Computed values

Experimentally, YSb (Fm-3m) has a volume of 29.28 Å³/atom (diffraction). With PET-OMAD-S (machine-learned potential), we obtain for rocksalt yttrium antimonide (Fm-3m) a mean atomic volume of 28.6 Å^3/atom.
With LDA, we obtain for SbRh3 (Pm-3m) (+1.2% biaxial strain in the (001) plane) a min. optical phonon freq. at Γ (imag. as negative) of 115.8 cm-1.
Calculations on orthorhombic CdMg3S3Se (Pmm2) with r2SCAN yield an εs of 7.0.
With B3LYP, we obtain for trigonal InAl3As3Sb (P3m1) a calculated Eg of 1.46 eV.
With DD-r2SCANH, we obtain for Rb2NaLiS2 (P-4m2) a calculated Eg of 4.89 eV.
With r2SCAN+SOC, we obtain for Ag4Ti2SeSTe4 (Cm) a mean atomic volume of 28.6 Å^3/atom.
With HSE06, we obtain for hexagonal FeIr3 intermetallic (P63/mmc) (remark: not the ground state) a calculated Eg of 0.00 eV.
With r2SCAN, we obtain for monoclinic SnPbGe3Si3 (Pm) (+2% equibiaxial strain in (001)) an a of 5.991 Å, a unit-cell edge length b of 4.203 Å, a lattice constant c of 8.169 Å, a ρ of 5.070 g cm⁻³, an average nearest-neighbor distance ⟨dNN⟩ of 2.489 Å and a shortest bond length from Pb to its first coordination sphere of 2.696 Å.